Computed values

When TlAgTe2 (I-4m2) is calculated with AM05, the formation energy per atom is -0.01 eV per atom. In experiments on TlAgTe2 (I-4m2), the formation enthalpy is -71.51 kJ/mol (298 K, EMF). When β-GeS2 (P21/c) is calculated with rVV10, the lattice parameter along the a axis is 6.805 Å, the unit-cell parameter b is 16.347 Å, the cell length c is 11.183 Å and the interaxial angle β is 91.31 deg. Experimentally, it has a = 6.695, b = 16.037, c = 11.423 Å (monoclinic layered, single crystal, 300 K, single-crystal X-ray diffraction, on the paper's own axes). We ran revTPSS on C15 ZrCr2 (Fd-3m) and found that its spin magnetic moment μS on the chromium atom is 0.00 Bohr magnetons. We ran GGA-PBEsol on chalcopyrite AlCuSe₂ (I4̄2d) and found that its calculated VBM–CBM gap is 0.93 eV. Experiment gives AlCuSe2 (I-42d) a band gap of 2.6 eV.